Compound, Symmetry, System, experiment, Theory, Remark, Theoretical band gap Eg [eV]
Li4Ti4NbVF30, I41/a, -, -, HSE06, -, 4.8
CuB₂PS₂, #9, -, -, r²SCANh, -, 1.8
Cd₃AsSe₄I, #186, -, -, HSE06, -, 2.6
Cs₃SeI, #62, -, -, HSE06, -, 2.1
Sr₂H₃(NH₂), #44, -, -, DD-RSH-CAM with spin-orbit coupling, -, 6.3
Cs₂ThCl₆, #225, -, -, HSE06, -, 6.5
Al2Se3, P1, -, Al2Se3 (α): band gap 3.1 eV, HSEsol, -, 3.0
lutetium oxide iodide, #129, -, -, r²SCANh, -, 4.3
In₂Al₅P₇, #143, -, -, DD-RSH-CAM with spin-orbit coupling, -, 2.8
BaBiF₅, #129, -, -, HSE06, -, 6.5
corundum-type Mg₄Nb₂O₉, -, -, -, DD-r²SCANH with spin-orbit coupling, -, 6.5
tetragonal double perovskite strontium zinc tungstate, -, -, -, r²SCANh, -, 4.3
AgHg₂InTe₄, #121, start: HSE06, -, GW (G₀W₀@HSE06), -, 0.6
Ag2CrO4, Fd-3m, -, Ag2CrO4 (Pnma): band gap 1.75 eV, r²SCAN+U, -, 1.5
Rb3AuPb4, Pmmn, -, -, HSE06, -, 0.6
Mg₂FeWO₆, #1, -, -, r²SCAN+U, -, 1.2
kieserite-type MgSeO₄·H₂O, -, -, -, r2SCAN, -, 4.6
Re2OsRh2Al4, I4/mmm, -, -, r2SCAN, -, 0.0
LiRhGe, P4/nmm, -, -, r2SCAN, -, 0.0
Li₂FeO₃, #43, -, -, HSE06, -, 1.9
VI2, P2/m, -, -, HSE06, -, 3.2
Ra₃Pr₂O₆, #146, -, -, HSE06, 4f levels left out, 3.8
SiO₂N, #74, -, -, GW (G₀W₀@r²SCAN), -, 10.4
potassium tetraperoxovanadate(V), #121, -, -, r2SCAN, -, 1.5
CaSO4, P6222, -, -, HSE06, -, 7.6
WSb₂O₆, #2, -, "WSb2O6 (P-1): band gap 2.38 eV (nanostructure, UV-vis absorption edge of a suspension)", r²SCANh, -, 2.5
cubic potassium chlorate(VII), -, -, KClO4 (Pnma): band gap 6.0 eV (approximate value), DD-r²SCANH, -, 10.4
SCl4, I-43m, -, -, PBE+D3, -, 2.5
NaInTe2, I4/mcm, -, -, an optimally tuned hybrid with spin-orbit coupling, -, 1.6
PbIBr, Pnma, -, -, HSE06, -, 3.3
ScCrO₂F₂, #109, -, -, r2SCAN, -, 2.3
cubic barium tin oxide, -, -, band gap 3.1 eV (perovskite), an optimally tuned hybrid with spin-orbit coupling, -, 3.3